DFT results

With r²SCAN, we obtain for L12 FePd3 in Pm-3m (at 5 GPa) an a-axis lattice constant of 3.828 Å, a calculated density of 11.10 g/cm3, an average nearest-neighbour interatomic distance of 2.707 Å, a shortest bond length from Pd to its first coordination sphere of 2.707 Å, a longest Pd bond length in the first coordination shell of 2.707 Å and a relative volume change of -2.483 %. In experiments on FePd3 (cP4, L1_2 type, Pm-3m) at ambient pressure, a = 3.851 Å.
With GGA-PBEsol, we obtain for GaAlNP in Pmn21 an a-axis lattice constant of 3.472 Å, a cell length b of 6.169 Å, a c of 5.656 Å, a calculated density of 3.885 g/cm3 and an average nearest-neighbour interatomic distance of 2.024 Å.
With HSE, we obtain for RbBrF2 in P63/mmc (-2% isotropic strain within the (0001) plane) an a-axis lattice constant of 4.500 Å, a c of 12.48 Å, a calculated density of 3.085 g/cm3, an average nearest-neighbour interatomic distance of 2.183 Å, a shortest bond length from Br to its first coordination sphere of 1.962 Å and a longest Br bond length in the first coordination shell of 1.962 Å.
Calculations on cubic antiperovskite Mg3NAs (pressurized to 2.5 GPa) with HSE yield an a-axis lattice constant of 4.163 Å, a calculated density of 3.724 g/cm3, an average nearest-neighbour interatomic distance of 2.254 Å, a shortest bond length from As to its first coordination sphere of 2.944 Å, a longest As bond length in the first coordination shell of 2.944 Å and a relative volume change of -2.454 %.
Calculations on Ti3Pd5 in P4/mmm (-1.5% isotropic strain within the (001) plane) with r²SCAN yield an a-axis lattice constant of 3.227 Å, a c of 11.64 Å, a calculated density of 9.257 g/cm3, an average nearest-neighbour interatomic distance of 2.642 Å, a shortest bond length from Pd to its first coordination sphere of 2.591 Å and a longest Pd bond length in the first coordination shell of 3.227 Å. Measurements on unstrained Ti3Pd5 (tetragonal tP8, P4/mmm) find a = 3.263, c = 11.436 Å.
With r²SCAN+D3(BJ), we obtain for SiP in R-3m an a-axis lattice constant of 3.516 Å, a c of 22.62 Å, a calculated density of 2.430 g/cm3, an average nearest-neighbour interatomic distance of 2.255 Å, a shortest bond length from P to its first coordination sphere of 2.255 Å and a longest P bond length in the first coordination shell of 2.255 Å. Measurements on SiP (Cmc21) find a density of 2.4 g/cm³ (powder).
Calculations on RbHgBiBr3Cl3 in P1 with r²SCAN yield an a-axis lattice constant of 7.147 Å, a cell length b of 7.253 Å and a calculated density of 4.204 g/cm3.
Calculations on AgAlSiTe4 in I-4 with r²SCAN yield an a-axis lattice constant of 6.160 Å, a c of 11.47 Å, a calculated density of 5.136 g/cm3 and an average nearest-neighbour interatomic distance of 2.591 Å.
Calculations on CdI2-type HfSe2 (pressurized to 1.5 GPa) with r²SCAN+D3(BJ) yield an a-axis lattice constant of 3.717 Å, a c of 6.030 Å, a calculated density of 7.744 g/cm3, an average nearest-neighbour interatomic distance of 2.652 Å, a shortest bond length from Hf to its first coordination sphere of 2.652 Å and a longest Hf bond length in the first coordination shell of 2.652 Å. When HfSe2 (CdI2 type, P-3m1) at ambient pressure is measured, a = 3.748 Å. When HfSe2 (P-3m1) at ambient pressure is measured, the density is 7.46 g/cm³.
Calculations on chalcopyrite AgInTe2 with r²SCAN yield an a-axis lattice constant of 6.519 Å, a c of 12.84 Å, a calculated density of 5.819 g/cm3, an average nearest-neighbour interatomic distance of 2.803 Å and a minimum nearest-neighbour distance for Ag of 2.797 Å. In the lab, it shows a = 6.42, c = 12.59 Å (chalcopyrite, 298 K) and a density of 6.08 g/cm³ (chalcopyrite).
Calculations on BaBi2O4 in C2/m (+1.2% isotropic strain within the (100) plane) with r²SCAN+D3(BJ) yield an a-axis lattice constant of 19.54 Å, a cell length b of 4.482 Å, a c of 6.225 Å, a calculated density of 7.551 g/cm3, an average nearest-neighbour interatomic distance of 2.145 Å and a shortest bond length from Ba to its first coordination sphere of 2.647 Å.
Calculations on Sc2SiGeSe6 in R3 with r²SCAN+D3(BJ) yield an a-axis lattice constant of 6.525 Å, a c of 19.92 Å, a calculated density of 4.508 g/cm3 and an average nearest-neighbour interatomic distance of 2.395 Å.
With r²SCAN, we obtain for ZrMo2O8 in Pmn21 (+2% strain applied along the [001] axis) an a-axis lattice constant of 5.890 Å, a cell length b of 7.279 Å, a c of 9.378 Å, a calculated density of 3.396 g/cm3, an average nearest-neighbour interatomic distance of 1.784 Å and a shortest bond length from Mo to its first coordination sphere of 1.691 Å. Measurements on ZrMo2O8 (Pmn21) find a = 5.88, b = 7.316, c = 9.139 Å (295 K, time-of-flight neutron powder diffraction, on the paper's own axes). Measurements on unstrained ZrMo2O8 (monoclinic, C2/c) find a density of 4.771 g/cm³ (powder, X-ray density, X-ray diffraction).
With r²SCAN, we obtain for antiperovskite La3AlC an a-axis lattice constant of 5.217 Å, a calculated density of 5.330 g/cm3, an average nearest-neighbour interatomic distance of 2.825 Å and an average bond length from C to its 6 closest atoms of 2.608 Å.
With HSE, we obtain for InGa2AlAs4 in P3m1 an a-axis lattice constant of 4.079 Å, a c of 13.47 Å, a calculated density of 4.969 g/cm3 and an average nearest-neighbour interatomic distance of 2.483 Å.
Calculations on wurtzite AlP (pressurized to 1 GPa) with r²SCAN yield an a-axis lattice constant of 3.848 Å, a c of 6.324 Å, a calculated density of 2.374 g/cm3, an average nearest-neighbour interatomic distance of 2.359 Å, a shortest bond length from Al to its first coordination sphere of 2.359 Å and a longest Al bond length in the first coordination shell of 2.369 Å. When AlP (zincblende, F-43m) at ambient pressure is measured, the density is 2.42 g/cm³ (298 K).
With r²SCAN, we obtain for LuAl2Si2 in P-3m1 (+1.6% biaxial strain in the (0001) plane) an a-axis lattice constant of 4.230 Å, a c of 6.325 Å, a calculated density of 4.830 g/cm3, an average nearest-neighbour interatomic distance of 2.594 Å, a shortest bond length from Si to its first coordination sphere of 2.511 Å and a longest Si bond length in the first coordination shell of 2.514 Å.
Calculations on InGa2As2Sb in Cm with r²SCAN yield an a-axis lattice constant of 18.46 Å, a cell length b of 4.221 Å, a c of 8.475 Å, a calculated density of 5.440 g/cm3, an average nearest-neighbour interatomic distance of 2.536 Å and a lattice parameter β (conventional cell) of 103.5 deg.
Calculations on B4 MgS with r²SCAN yield an a-axis lattice constant of 4.022 Å, a c of 6.446 Å, a calculated density of 2.073 g/cm3, an average nearest-neighbour interatomic distance of 2.446 Å and an average bond length from S to its 4 closest atoms of 2.448 Å. In experiments on MgS (cubic, Fm-3m), the density is 2.68 g/cm³ (298 K).
With r²SCAN, we obtain for monoclinic Ga2S3 in Cc (+1.2% isotropic strain within the (001) plane) an a-axis lattice constant of 11.39 Å, a cell length b of 6.535 Å, a c of 7.056 Å, a calculated density of 3.492 g/cm3, a longest Ga bond length in the first coordination shell of 2.343 Å and an ε⊥ (normal to the (001) plane) of -0.412 %. Experimentally, Ga2S3 (Cc) has a = 11.117, b = 6.404, c = 7.03 Å (powder, X-ray diffraction, on the paper's own axes). Experimentally, unstrained Ga2S3 (monoclinic, Cc) has a density of 3.7 g/cm³ (298 K).
Calculations on TaS2 in R-3m (-0.8% uniaxial strain along [1-100]) with r²SCAN+D3(BJ) yield an a-axis lattice constant of 3.344 Å, a c of 18.15 Å, a calculated density of 6.914 g/cm3, an average nearest-neighbour interatomic distance of 2.460 Å, a shortest bond length from S to its first coordination sphere of 2.460 Å and a longest S bond length in the first coordination shell of 2.463 Å. Measurements on unstrained TaS2 (2s, P63/mmc) find a density of 6.93 g/cm³ (x-ray).
Calculations on InAl2N3 in I-4m2 (-3% strain applied along the [110] axis) with r²SCAN yield an a-axis lattice constant of 3.195 Å, a c of 13.96 Å, a calculated density of 4.918 g/cm3, an average nearest-neighbour interatomic distance of 1.940 Å, a shortest bond length from Al to its first coordination sphere of 1.899 Å and a longest Al bond length in the first coordination shell of 1.913 Å.
Calculations on Au2Cu2In in C2/m with r²SCAN yield an a-axis lattice constant of 8.656 Å, a cell length b of 4.104 Å, a c of 6.037 Å, a calculated density of 13.29 g/cm3, an average nearest-neighbour interatomic distance of 2.672 Å and a lattice parameter β (conventional cell) of 132.2 deg.
With r²SCAN, we obtain for Al2ZrO5 in Cmcm (-0.5% isotropic strain within the (001) plane) an a-axis lattice constant of 3.614 Å, a cell length b of 9.488 Å, a c of 10.36 Å, a calculated density of 4.211 g/cm3, an average nearest-neighbour interatomic distance of 1.877 Å and a shortest bond length from O to its first coordination sphere of 1.811 Å.
Calculations on Ti3ReNi2 in P4/mmm with r²SCAN yield an a-axis lattice constant of 3.096 Å, a c of 8.741 Å, a calculated density of 8.865 g/cm3, an average nearest-neighbour interatomic distance of 2.612 Å and an average bond length from Re to its 8 closest atoms of 2.643 Å.
With r²SCAN, we obtain for Na2HgBr3Cl in Cm (remark: doubtful: two programs disagree under PBEsol) an a-axis lattice constant of 14.14 Å, a c of 8.303 Å and a lattice parameter β (conventional cell) of 121.2 deg.
With r²SCAN, we obtain for Ga2AlP2Sb in I-4m2 (pressurized to 1.5 GPa) an a-axis lattice constant of 4.000 Å, a c of 16.87 Å, a calculated density of 4.308 g/cm3, an average nearest-neighbour interatomic distance of 2.416 Å, a shortest bond length from Sb to its first coordination sphere of 2.572 Å and a longest Sb bond length in the first coordination shell of 2.572 Å.
Calculations on CrB-type ScSi with r²SCAN yield an a-axis lattice constant of 3.994 Å, a cell length b of 9.894 Å, a c of 3.660 Å, a calculated density of 3.354 g/cm3, an average nearest-neighbour interatomic distance of 2.599 Å and a shortest bond length from Sc to its first coordination sphere of 2.770 Å. In experiments on it, a = 3.988, b = 9.882, c = 3.659 Å (powder, experimental cell quoted from ICSD 42946, on the paper's own axes) and the density is 3.363 g/cm³ (X-ray).
Calculations on SrGa2Te4 in Cccm with HSE yield an a-axis lattice constant of 6.768 Å, a cell length b of 11.77 Å, a c of 11.83 Å, a calculated density of 5.202 g/cm3 and an average nearest-neighbour interatomic distance of 2.751 Å. As measured, SrGa2Te4 (Cccm) has a = 6.74, b = 11.621, c = 11.634 Å (diffraction, on the paper's own axes).
With HSE06+D3, we obtain for CClN in Pmmn (pressurized to 1.5 GPa) an a-axis lattice constant of 3.672 Å, a cell length b of 5.409 Å, a c of 5.568 Å, a calculated density of 1.846 g/cm3, an average nearest-neighbour interatomic distance of 1.304 Å and a shortest bond length from C to its first coordination sphere of 1.156 Å. Experiment gives CClN (Pmmn) a = 3.977, b = 5.684, c = 5.74 Å (diffraction, on the paper's own axes).
With r²SCAN+D3(BJ), we obtain for Ac3H3I2ClBr3 in Cm an a-axis lattice constant of 7.454 Å, a cell length b of 12.91 Å, a c of 7.827 Å, a calculated density of 5.633 g/cm3, an average nearest-neighbour interatomic distance of 2.839 Å and a lattice parameter β (conventional cell) of 108.2 deg.
With r²SCAN, we obtain for CuPt-ordered InAlP2 in R3m (at 3 GPa) an a-axis lattice constant of 3.970 Å, a c of 19.50 Å, a calculated density of 3.814 g/cm3, an average nearest-neighbour interatomic distance of 2.383 Å, a shortest bond length from Al to its first coordination sphere of 2.328 Å and a longest Al bond length in the first coordination shell of 2.396 Å.